First-principles data

According to DFT-PBE, Sr2ZrRuO6 (space group I4/m) (remark: without LO-TO splitting) has a highest Γ-point phonon frequency of 770 1/cm.
According to TASK, normal spinel Ga$_2$CoO$_4$ (+2% [110] uniaxial strain) (remark: doubtful: the result may have an error that comes from the set-up or the analysis) has a CBM effective mass of 0.35 m0.
According to DFT-PBE, NbN (space group P6$_3$mc, #186) has a N(E) within ~0.2 eV of E$_F$ of 0.300 states/eV per atom, an average Fermi velocity of 3.247 10⁵ m/s, a modulus of rigidity (Hill average) of 50.45 GPa, a Hill Young's modulus E$_H$ of 140.9 GPa, a ΔE relative to the WC-type structure of 380.7 meV/atom and a polycrystalline Poisson's ratio ν (Hill average) of 0.396. Measurements on NbN (hexagonal epsilon-NbN, P63/mmc) find a shear modulus of 200.5 GPa (ceramic, 300 K, ultrasonic interferometry) and a Poisson's ratio of 0.272 (ceramic, 300 K, ultrasonic interferometry). Measurements on NbN (ε, hexagonal, P63/mmc) find a Young's modulus of 480 GPa.
At the SevenNet-l3i5 (machine-learned potential) level, Al$_4$Ni$_3$ (space group C2/m, #12) (-1% [010] uniaxial strain) shows an average volume per atom of 14.0 Å³/atom.